{"formula": "BaCa2As2", "sg": "Cmc21", "xc": "DFT (PBE)", "volume [Å3/atom]": 32}
{"formula": "cubic Ba₂RuTaO₆", "sg": "Fm3̄m", "xc": "WC", "N(E) within ~0.2 eV of EF [states/eV per atom]": 0.364, "electron spin polarization in an energy window around EF [%]": -81.99, "highest spin magnetic moment among all atomic sites [μB]": 0.689}
{"formula": "hexagonal TaMoS₂Te₂", "sg": "P6̄m2", "case": "+0.8% uniaxial strain parallel to [0001]", "xc": "DFT-LDA", "N(E) within ~0.2 eV of EF [states/eV per atom]": 0.627, "E_strain [meV per atom]": 0.056, "uniaxial stress (+ tensile, − compressive) [GPa]": 0.430}
{"formula": "monoclinic ordered Hf₀.₅Ti₀.₅Br₄", "sg": "P2", "xc": "DFT (PBE)", "remark": "doubtful: it includes the strain energy of another functional's geometry", "formation energy [eV/atom]": -1.4}
{"formula": "monoclinic ordered GeS₀.₅Se₀.₅", "sg": "P2₁/m", "case": "shear strain of +4.5% between the [100] and [010] directions", "xc": "rev-vdW-DF2", "average electron effective mass [m₀]": 0.24}
{"formula": "cubic perovskite YAlO₃", "xc": "HSE06@PBE", "calculated bandgap [eV]": 4.7}
{"formula": "triclinic Y₂Ga₂AlInN₆", "sg": "P1", "case": "biaxial ε∥ = -0.8%, (001) plane", "xc": "DFT (r2SCAN)", "hole conductivity effective mass (directional harmonic mean) [m₀]": 1.497}
{"formula": "trigonal GeHfO₄", "sg": "P321", "xc": "DFT (r2SCAN)", "volume [Å3/atom]": 21, "measured": "GeHfO4 (I41/a): volume 10.34 Å³/atom (diffraction)"}
{"formula": "orthorhombic Pb₂BiNbO₆", "sg": "Amm2", "xc": "DFT (r2SCAN)", "average electron effective mass [m₀]": 0.59}
{"formula": "spinel Mg₂SiO₄", "case": "biaxial ε∥ = -1%, (001) plane", "xc": "PET-OMat-S (machine-learned potential)", "E_strain [meV per atom]": 2.087, "average in-plane stress (tensile positive) [GPa]": -3.531}
{"formula": "Mg2C2O3Te3", "sg": "C2", "xc": "DFT (PBE)", "formation energy [eV/atom]": -0.7}
{"formula": "tetragonal KLaRu₂O₆", "sg": "P4/mmm", "xc": "SevenNet-l3i5 (machine-learned potential)", "C44 [GPa]": 51.75, "Poisson's ratio (Voigt–Reuss–Hill average)": 0.343, "aggregate compressional wave velocity VP [km/s]": 6.272, "S-wave velocity of the polycrystalline material [km/s]": 3.063, "Debye temperature from elastic constants [K]": 439.5}
{"formula": "trigonal GaInAsBi", "sg": "P3m1", "xc": "PBE+D3", "min. optical phonon freq. at Γ (imag. as negative) [cm-1]": 27.18}
{"formula": "tetragonal K₂CdF₂I₂", "sg": "P4/mmm", "xc": "DFT-LDA", "min. optical phonon freq. at Γ (imag. as negative) [cm-1]": 38.72}
{"formula": "triclinic La₂MnSiO₆", "sg": "P1̄", "xc": "DFT (PBE)", "remark": "not the ground state", "net spin moment [μ_B/atom]": 0.5}
{"formula": "orthorhombic ordered W₀.₅Mo₀.₅", "sg": "Cmmm", "case": "biaxial ε∥ = -4.5%, (001) plane", "xc": "DFT-LDA", "calculated bandgap [eV]": 0.0}
{"formula": "tetragonal Na₂TaNbO₆", "sg": "P4/mmm", "xc": "PET-OMat-S (machine-learned potential)", "volume [Å3/atom]": 13}
{"formula": "hexagonal GaInO₃", "xc": "DFT (r2SCAN)", "volume [Å3/atom]": 12, "measured": "volume 11.42 Å³/atom (diffraction)"}
{"formula": "rhombohedral LiPd", "sg": "R3̄m", "xc": "SevenNet-l3i5 (machine-learned potential)", "bulk modulus [GPa]": 80}
{"formula": "cubic ScBa₂BiO₆", "sg": "Fm3̄m", "case": "P4/mmm-type order, 100% pairs of dissimilar atoms", "xc": "MACE-MPA-0 (machine-learned potential)", "volume [Å3/atom]": 15}
{"formula": "NiCu", "sg": "Pm-3m", "xc": "DFT (PBE)", "⟨vF⟩ [10⁵ m/s]": 2.122, "highest spin magnetic moment among all atomic sites [μB]": 0.183}
{"formula": "trigonal La₂Y₂Lu₂O₉", "sg": "P3m1", "case": "[0001] axis strained by +2.4%, remaining dimensions unchanged", "xc": "DFT (r2SCAN)", "remark": "doubtful", "hole conductivity effective mass (directional harmonic mean) [m₀]": 7.195}
{"formula": "wurtz-stannite Li₂CdSnS₄", "case": "+3.6% biaxial strain in (001), no Poisson relaxation", "xc": "DFT-LDA", "calculated smallest direct gap [eV]": 1.600, "measured": "unstrained Li2CdSnS4 (orthorhombic, Pmn21): band gap 3.26 eV"}
{"formula": "orthorhombic InGa₅As₆", "sg": "Pmm2", "xc": "DFT (PBEsol)", "volume [Å3/atom]": 24}
{"formula": "monoclinic PtPdTeSe₃", "sg": "Pc", "case": "biaxial ε∥ = +1%, (001) plane", "xc": "DFT-LDA", "N(E) within ~0.4 eV of EF [states/eV per atom]": 0.275}
{"formula": "rhombohedral BiSb₃Se₆", "sg": "R3m", "xc": "LAK", "remark": "doubtful: the gap is so narrow that the bands may be inverted", "hole conductivity effective mass (directional harmonic mean) [m₀]": 0.085}
{"formula": "trigonal NiCuIn", "sg": "P3m1", "xc": "DFT (PBE)", "remark": "doubtful: it includes the strain energy of another functional's geometry", "formation energy [eV/atom]": 0.0}
{"formula": "sidorenkite (Na₃MnCPO₇)", "case": "-0.8% uniaxial strain parallel to [010]", "xc": "DFT (PBEsol)", "highest spin magnetic moment among all atomic sites [μB]": 4.373, "E_strain [meV per atom]": 0.266, "uniaxial stress (+ tensile, − compressive) [GPa]": -0.693}
{"formula": "monoclinic Sc₅AlN₆", "sg": "C2/m", "xc": "DFT (PBEsol)", "density [g/cm³]": 4.340, "⟨dNN⟩ [Å]": 2.181, "lattice parameter a [Å]": 16.16, "unit-cell parameter b [Å]": 3.115, "cell parameter along the c axis [Å]": 5.407, "conventional unit-cell parameter β [deg]": 109.2}
{"formula": "orthorhombic BaCo₂Ge₂O₇", "sg": "Cmcm", "xc": "DFT (r2SCAN)", "net spin moment [μ_B/atom]": 0.0}
{"formula": "tetragonal PrBiSe₂Cl₂", "sg": "P4mm", "xc": "LDA (VWN)", "highest spin magnetic moment among all atomic sites [μB]": 1.997}
{"formula": "tetragonal K₂PbCdCl₆", "sg": "P4/mmm", "xc": "SevenNet-l3i5 (machine-learned potential)", "remark": "without LO-TO splitting", "highest Γ-point phonon frequency [cm-1]": 243}